Calculated properties

GW (G₀W₀@PBE) gives silicon(IV) selenide (SiSe2) (space group P-3m1) a theoretical band gap of 1.0 eV. In experiments on SiSe2 (phase not stated), the band gap is 2.4 eV.
MACE-MPA-0 (machine-learned potential) gives TaTiC (space group R3m) an elastic constant C11 of 366.2 GPa, an elastic constant C12 of 142.8 GPa, an elastic constant C13 of 97.50 GPa, an elastic constant C33 of 280.5 GPa and an elastic constant C44 of -10.71 GPa.
r2SCAN gives stannic sulfide (SnS2) (space group I-42d) (under biaxial strain of +2.4% in the (001) plane) a lowest optical phonon at the zone centre (negative if imaginary) of 75.50 cm⁻¹ and a mean electronic relative permittivity of 4.922. In experiments on unstrained SnS2 (P-3m1), the electronic permittivity is 5.7 (along c).
TPSS predicts that Al4CuPt3 (space group R3) has a volume of 14 Å³ per atom.
GFN1-xTB (tight binding) predicts that boron monophosphide (BP) (space group P63/mmc) ([1-100] axis strained by +1%, remaining dimensions unchanged) has an energy relative to the unstrained cell of 2.009 meV/atom and a uniaxial stress, positive in tension of 4.045 GPa.
LAK predicts that W2Hf2S7Se (space group Pm) (on the lattice of W2Mo2S7Se) has a theoretical band gap of 0.0 eV.
PBE gives YSc3BN5 (space group R3m) an energy of formation of -1.1 eV per atom.
PBE gives GeBiSbTe4 (space group P2/m) (under biaxial strain of +3% in the (100) plane) a longest distance from Te to its first shell of neighbours of 3.463 Å.
PBEsol predicts that NbVN2 (space group Pmm2) has a density of states within about 0.2 eV of the Fermi level of 0.136 states/eV per atom.
PBEsol gives LiBiCr4O8 (space group I-4m2) (+1.2% uniaxial strain along [100]) a largest spin moment on one atom of 2.691 μB, an energy relative to the unstrained cell of 0.468 meV/atom and a uniaxial stress, positive in tension of 1.186 GPa.
PBE gives dinickel boride (Ni2B) (space group I4/mcm) (under biaxial strain of +2% in the (110) plane, other dimensions fixed) a density of states within about 0.2 eV of the Fermi level of 0.646 states/eV per atom, an energy relative to the unstrained cell of 11.64 meV/atom and a mean in-plane stress, positive in tension of 10.08 GPa.
PBE gives CoMnP (space group P-62m) (started as Amm2) a theoretical band gap of 0.0 eV.
PBEsol predicts that γ-pentaniobium trisilicide (under biaxial strain of -3% in the (11-20) plane) has a volume of 15 Å³ per atom. As measured, unstrained Nb5Si3 (I4/mcm) has a volume of 15.91 Å³/atom (diffraction).
PBE predicts that cubic niobium(III) nitride (at 10 gigapascals) has a volume of 10 Å³ per atom. Experiment gives NbN (Fm-3m) at ambient pressure a volume of 10.52 Å³/atom (diffraction).
PBE predicts that TiZrHf2N4 (space group P2/m) (under biaxial strain of +1% in the (001) plane) has a volume of 11 Å³ per atom.
PBEsol gives Cd2HgTe3 (space group P3m1) (+1.5% shear strain between [1-100] and [11-20]) an energy relative to the unstrained cell of 0.262 meV/atom and a shear stress of 0.194 GPa.
vdW-DF2 gives rock-salt lanthanum monoantimonide (space group Fm-3m) (under biaxial strain of -2% in the (001) plane) a density of states within about 0.2 eV of the Fermi level of 0.108 states/eV per atom, an energy relative to the unstrained cell of 10.99 meV/atom and a mean in-plane stress, positive in tension of -2.466 GPa.
PBE+D3(BJ) predicts that In2SeS (space group Cm) (ordered Cm structure with 50% unlike-atom pairs) has a volume of 28 Å³ per atom.
PBEsol gives 27R-carborundum ([11-20] axis strained uniaxially by +0.8%) a mean electron mass of 0.39 electron masses. In experiments on unstrained SiC (α, P63mc), the electron mass is 0.6 m_e (averaged effective mass).
PBEsol gives AuAgIn (space group P63/mmc) a volume of 18 Å³ per atom.
r2SCAN gives Au3Cu3Sn2 (space group Amm2) (-4.5% uniaxial strain along [010]) a theoretical band gap of 0.0 eV.
LDA gives Co4PtRuSi6 (space group I-42m) an energy of formation of -0.4 eV per atom.
PBEsol gives VHf2TiO8 (space group P2) a volume of 12 Å³ per atom.
PBE gives SnSb7 (space group R3m) ([11-20] axis strained uniaxially by +1%) a lattice constant c of 11.59 Å, a density of 6.365 g/cm³, a mean distance to the nearest neighbour of 2.938 Å, a shortest distance from Sb to its first shell of neighbours of 2.922 Å, a longest distance from Sb to its first shell of neighbours of 3.451 Å and a mean transverse strain of -0.436 %.
HSE06 gives In3SbPAs (space group P3m1) a theoretical band gap of 0.0 eV.
PET-OMAD-S (machine-learned potential) predicts that ZrPbNAs (space group P3m1) has an energy of formation of -0.5 eV per atom.
HSE06 predicts that CrPtS4 (space group P2/m) (+2% biaxial strain in the (100) plane) has a net moment of 0.5 μB per atom.
HSE03 predicts that SnGeO4 (space group Cmmm) (under biaxial strain of +2% in the (001) plane) has a theoretical band gap of 2.4 eV.
PBE predicts that K2NiF4-type RuBa2O4 has a density of states within about 0.4 eV of the Fermi level of 0.514 states/eV per atom.
PBE+D3(BJ) gives zinc metasilicate ilmenite (at 4.5 gigapascals) a theoretical band gap of 4.1 eV.
PBEsol predicts that lutetium monotelluride (LuTe) (space group Fm-3m) (lattice fixed to that of LuSe) has a density of states within about 0.2 eV of the Fermi level of 0.408 states/eV per atom, a mean Fermi velocity of 9.942 10⁵ m/s, a shear modulus (Hill average) of 44.17 GPa, a Young's modulus (Hill average) of 122.0 GPa, an elastic constant C11 of 446.5 GPa and an elastic constant C12 of 33.56 GPa.
rigid-ion Morse (force field) gives SnGe2SiO8 (space group C2/m) (+0.5% biaxial strain in the (001) plane) an energy relative to the unstrained cell of 0.735 meV/atom and a mean in-plane stress, positive in tension of 2.402 GPa.